In experiments on LaGa2 (P6/mmm), the volume is 23.71 Å³/atom (diffraction). When LaGa$_{2}$ (P6/mmm) is calculated with DFT-r2SCAN, the mean atomic volume is 23.9 A^3/atom.
When the (001) Pd$_{5}$InP surface (P4/mmm) is calculated with RPBE, the DFT-RPBE adsorption energy E$_{ads}$ of C is 3.19 eV, the RPBE adsorption energy of CH$_{3}$ is 1.12 eV and the C adsorption energy minus CH$_{3}$ adsorption energy (RPBE) is 2.06 eV.
We ran DFT-PBE on Cu on Pd(100) at −2% strain, at 284 K and 0.001 ML/s and found that its E$_{diff}$ (terrace) is 0.634 eV and its energy barrier for descending a step is 0.487 eV.
When the (010) Zr$_{3}$Ni surface (Cmcm) (spin polarization neglected) is calculated with DFT-r2SCAN, the WF is 3.97 eV.
We ran DFT-r2SCAN on BaIr$_{4}$Al$_{4}$ (P4/nmm) and found that its magnetization M is 0.00 Bohr magnetons per atom.
We ran DFT-r2SCAN on BaLaNi$_{2}$N$_{2}$ (Pmn2$_{1}$) and found that its formation energy per atom is -0.76 eV atom⁻¹.
When GaN: the GaN(10−10) surface with 2 N and 4 H added, structure a13884 is calculated with our DFT code (PBEsol), the energy relative to the initial configuration is -0.83 eV.
As measured, ThC2 (C2/c) has a volume of 14.69 Å³/atom (diffraction). When α-ThC$_{2}$ is calculated with r²SCAN+rVV10, the mean atomic volume is 15.5 A^3/atom.
When (Ta, O)-codoped MoSe$_{2}$ (10^20.7 and 10^16.3 cm⁻³, respectively) grown at 1100 °C with anion share 0 under a hydrogen partial pressure of 10^−4 bar and post-annealed at 675 °C is calculated with our DFT code (r²SCAN), the base-10 logarithm of the hole concentration per cm³ is 20.70, the base-10 logarithm of the equilibrium solubility in cm⁻³ is 20.98 and the dopant chemical potential relative to saturation is -0.195 eV.
When SiO2: α-quartz with 2 B and 3 O added, in charge state −2, structure bcf7fb is calculated with our DFT code (PBEsol), the energy relative to the initial configuration is -2.18 eV.
When NpCdSn$_{2}$ (P4/mmm) is calculated with DFT-r2SCAN, the mean atomic volume is 25.1 A^3/atom.
When Li$_{4}$ZnBeO$_{4}$ (I222) is calculated with DFT-r2SCAN, the mean atomic volume is 8.8 A^3/atom.
We ran r²SCAN+rVV10 on Ba$_{3}$Ti$_{2}$SnO$_{9}$ (P$\bar{3}$m1) and found that its crystallographic density D$_{x}$ is 6.53 g/cm^3, its energy above the lowest-energy combination of other phases is 3 meV per atom and its cohesive energy is 6.22 eV atom⁻¹.
We ran HSE06 with PBEsol spin-orbit shift and charged-cell correction on gallium-doped 4H-SiC with a doping concentration of 10^18.3 cm⁻³, grown at 1800 °C and anion share 1 and found that its E$_{A}$ − E$_{V}$ is 0.312 eV.
When the (101) surface of NiTi2Te4 (C2/m) is calculated with r²SCAN+rVV10, the WF is 4.62 eV.
When the (001) surface of RbInCl2F2 (P4/mmm) is calculated with band alignment (HSE06, as a correction to r²SCAN+rVV10), the HSE06 min(CBO, VBO) vs. InP is 0.91 eV, the conduction-band discontinuity with respect to InP (HSE06 hybrid functional, lowest-energy surface) is 0.91 eV and the VBO for holes coming from InP (HSE06, most stable face) is 2.56 eV.
We ran DFT-r2SCAN on Mo$_{3}$Be (Pm$\bar{3}$n) and found that its magnetization M is 0.00 Bohr magnetons per atom.
We ran DFT-HSE06 on SrSm$_{2}$Al$_{2}$O$_{7}$ (I4/mmm) (remark: 4f levels left out) and found that its calculated E$_{g}$ (direct) is 5.42 eV.
We ran DFT-r2SCAN on the (111) ThRhBC surface (P4/nmm) and found that its surface energy per unit area is 1.62 J/m².
We ran DFT-r2SCAN on NdNiRuP$_{2}$ (P4/nmm) (remark: 4f levels left out) and found that its calculated electronic band gap is 0.00 eV.
We ran DFT-r2SCAN on CsVO$_{2}$(OH)$_{2}$ (Fdd2) and found that its electronic part of the relative permittivity at the r²SCAN level is 2.57.
We ran r²SCAN+rVV10 on PbLaBiO6 (P312) and found that its magnetization M is 0.00 Bohr magnetons per atom.
We ran r²SCAN+rVV10 on CsYHgSe$_{3}$ (Cmcm) and found that its magnetization M is 0.00 Bohr magnetons per atom.
We ran VASP (PBEsol) with Borisov's relation on Al(0.15% Ca) with Σ5(310) grain boundaries and 120 nm grain size and found that its self-diffusion activation energy in the solute-covered boundary is 1.31 eV, its solute concentration in the grain interior is 0.044 at%, its seg. energy is -1.36 eV and its log₁₀ of the time to failure in hours is 3.61.